Computed values

| compound | space group | system | expt. | functional | remark | result |
|---|---|---|---|---|---|---|
| ordered Zr$_{0.5}$Ti$_{0.5}$Se$_{2}$ | P2/m | - | - | r2SCAN meta-GGA | - | N(E) within ~0.4 eV of E$_{F}$ 0.176 states/eV per atom |
| SrCuAs (strontium copper arsenide) | I4$_{1}$md | lutetium at the strontium position (Lu$_{Sr}$), 1 out of 10 | - | rMS-RPBEl | doubtful: it includes the strain energy of another functional's geometry | energy of substitution 0.35 eV |
| Y2Pd4ZnSi3 | P-4m2 | neutral Y interstitial, 30-atom cell, from the pure elements | - | GGA-PBEsol | - | E$_{f}$ 3.21 eV |
| Fe$_{3}$Al intermetallic | I4/mmm | (1 0 0) face, t$_{film}$ = 10.0 Å | - | GAM | - | N(E) within ~0.2 eV of E$_{F}$ 0.865 states/eV per atom; spin polarisation of the electronic states near the Fermi level -51.94 %; largest local magnetic moment (spin contribution) 2.853 Bohr magnetons |
| ZrTiV$_{4}$Ge$_{4}$ (zirconium titanium vanadium germanide) | P4/m | - | - | r2SCAN+rVV10 | doubtful: it includes the strain energy of another functional's geometry | mixing energy relative to TiV$_{2}$Ge$_{2}$ and ZrV$_{2}$Ge$_{2}$ in the P4/mbm structure 7.199 meV atom⁻¹ |
| HgRbSbSe$_{3}$(0 0 1) surface | P2$_{1}$/c | t$_{film}$ = 12.6 Å | bulk HgRbSbSe3 (P21/c): band gap = 1.7 eV (powder, diffuse reflectance) | HSE06 hybrid DFT | - | calculated bandgap energy 2.01 eV |
| Sr$_{4}$Au$_{5}$Ge$_{3}$ (strontium gold germanide) | Cm | indium at the gold position (In$_{Au}$) (site 4 of 5), 1 out of 15 | - | SOGGA | doubtful: it includes the strain energy of another functional's geometry | energy of substitution 0.29 eV |
| MgPb2SnS4 | P-1 | neutral Mg interstitial, 32-atom cell, from the pure elements | - | GGA-PBEsol | doubtful | E$_{f}$ 1.06 eV |
| Ag5Al3 | C2/m | neutral Ag vacancy (site 2 of 3), 24-atom cell, Ag-rich | - | GGA-PBEsol | - | E$_{f}$ 0.75 eV |
| SrVCoP$_{2}$ (strontium vanadium cobalt phosphide) | I$\bar{4}$m2 | (1 0 0) face, t$_{film}$ = 7.6 Å | - | vdW-DF-cx | - | net spin moment 0.12 μ_B/atom |
| PbCdSn2Te4 | C2/m | (010) surface, 4.4 Å film | - | r2SCAN meta-GGA | - | surface energy 0.14 J/m^2 |
| La$_{3}$YO$_{6}$ (lanthanum yttrium oxide) | P$\bar{6}$m2 | neutral yttrium-on-lanthanum antisite (Y$_{La}$) (site 2 of 3), 30-atom simulation cell, with respect to the elemental phases | - | HSE06 hybrid DFT | doubtful: it includes the strain energy of another functional's geometry | E$_{f}$ -0.09 eV |
| SrCa$_{2}$Zn$_{3}$ intermetallic | P4/mmm | - | - | r2SCAN meta-GGA | - | atomic volume 25.9 Å³ per atom |
| CaLaCuTe$_{3}$ (calcium lanthanum copper telluride) | Cmcm | lithium at the copper position (Li$_{Cu}$), 1 out of 6 | - | MACE-MPA-0 (machine-learned potential) | - | energy of substitution -1.28 eV |
| Sc$_{2}$AsTe(11$\bar{2}$0) surface | P6$_{3}$/mmc | t$_{film}$ = 5.9 Å | - | GGA-PBEsol | - | calculated bandgap energy 0.00 eV |
| LaIrAl intermetallic | P$\bar{6}$2m | gallium at the aluminum position (Ga$_{Al}$), 11.1% Ga doping | - | r2SCAN meta-GGA | - | a 7.122 Å; c-axis lattice parameter 4.283 Å; doped-site bond distance d$_{avg}$, averaged over the 6 nearest neighbours 2.827 Å; relative change in volume per atom 0.014 % |
| Zr2WMo3 | R-3m | - | - | r2SCAN meta-GGA | - | N(E) within ~0.4 eV of E$_{F}$ 0.536 states/eV per atom |
| TiFe$_{2}$Rh intermetallic | F$\bar{4}$3m | - | - | vdW-DF | doubtful: it includes the strain energy of another functional's geometry | ΔH$_{f}$ -0.28 eV/atom |
| Cu$_{5}$CoPt$_{2}$Ni$_{6}$ intermetallic | Cm | - | - | EAM (force field) | - | atomic volume 11.5 Å³ per atom |
| Ag3SbF12 | P-1 | neutral F vacancy (site 1 of 6), 32-atom cell | - | r2SCAN meta-GGA | - | average outward relaxation of the first-neighbor shell around the defect 0.136 Å; greatest distance moved by any host atom 0.384 Å |
| Y$_{3}$Sc$_{2}$InN$_{6}$ (yttrium scandium indium nitride) | P4mm | neutral yttrium-on-indium antisite (Y$_{In}$), 48-atom simulation cell, with respect to the elemental phases | - | GGA-PBEsol | - | E$_{f}$ -4.09 eV |
| SrCa2TeO6 | R-3 | H substituting for O, 1 in 18 | - | DD-r2SCANH | doubtful | calculated largest gap near E$_{F}$ 2.966 eV |
| Ga$_{2}$In$_{2}$P$_{3}$As | Cm | silicon at the indium position (Si$_{In}$) (next to 1 As and 3 P), 25% Si doping | - | r2SCAN meta-GGA | - | a 14.83 Å; lattice parameter b 3.981 Å; c-axis lattice parameter 6.998 Å; doped-site bond distance d$_{avg}$, averaged over the 4 nearest neighbours 2.321 Å; relative change in volume per atom -3.630 % |
| Ba$_{2}$Pd$_{4}$ZnAs$_{3}$ (barium palladium zinc arsenide) | P$\bar{4}$m2 | - | - | HISS | - | N(E) within ~0.4 eV of E$_{F}$ 0.358 states/eV per atom |